Task: estimate the rev-vdW-DF2 result for a 2D sheet of 10H-lead diiodide (2 layers).
Answer: calculated direct gap E$_g$,dir 2.406 eV
Experimentally, PbI2 (R-3m) has a band gap of 2.8 eV (film, 2 layers, scanning tunnelling spectroscopy).

Task: estimate the r2SCAN+D3(BJ)-ATM result for As2 Ga3 P1 in No. 44.
Answer: calculated direct gap E$_g$,dir 1.075 eV

Task: estimate the PBE0@PBE result for the (11-20) facet of ordered Mg$_{0.5}$Zn$_{0.5}$O in No. 156 (8.2 Å film).
Answer: calculated direct gap E$_g$,dir 4.670 eV
In experiments on Mg0.5Zn0.5O (alloy, P63mc), the band gap is 4.5 eV (film).

Q: What does HSE06@PBE give for the (11-20) facet of ordered ZnS$_{0.5}$Se$_{0.5}$ in No. 160 (5.8 Å film)?
A: The calculated direct gap E$_g$,dir is 3.265 eV.

Task: estimate the DFT-PBE result for the (111) surface of diamond cubic Si in Fd-3m (9.4 Å film, hydrogen-capped).
Answer: calculated direct gap E$_g$,dir 1.747 eV
Experimentally, bulk Si (Fd-3m) has a smallest direct gap of 3.4 eV (298 K, at Γ).

Q: What does HSE06@PBE give for the (11-20) facet of 2H-gallium(III) phosphide (5.7 Å film)?
A: The calculated direct gap E$_g$,dir is 2.240 eV.
Measurements on GaP (wurtzite, P63mc) find a band gap of 2.13 eV (nanostructure, 4 K).

Task: estimate the HSE06@PBE result for zirconium orthosilicate in No. 119.
Answer: calculated direct gap E$_g$,dir 5.260 eV

Q: What does DFT (LDA) give for the (110) surface of KNaH2 in P4/mmm (15.4 Å film)?
A: The calculated direct gap E$_g$,dir is 2.619 eV.

Task: estimate the DFT-HSE06 result for a sheet of α-SnSe in Pnma (1 layer).
Answer: calculated direct gap E$_g$,dir 1.497 eV
As measured, bulk SnSe (Pnma) has a smallest direct gap of 1.3 eV.

Q: What does PBE+D3(BJ) give for 4H-cadmium(II) iodide?
A: The calculated direct gap E$_g$,dir is 2.318 eV.
In the lab, it shows a smallest direct gap of 3.8 eV (at an unstated temperature, by optical reflectivity, on a single crystal).

Task: estimate the DFT-PBE result for the (100) facet of ordered AlP$_{0.2}$As$_{0.8}$ in No. 44 (6.0 Å film).
Answer: calculated direct gap E$_g$,dir 0.560 eV

Q: What does HSE06@PBE give for 1T-HfSe2 in P-3m1?
A: The calculated direct gap E$_g$,dir is 2.284 eV.
Measurements on it find a smallest direct gap of 2.02 eV (1T, reflectivity).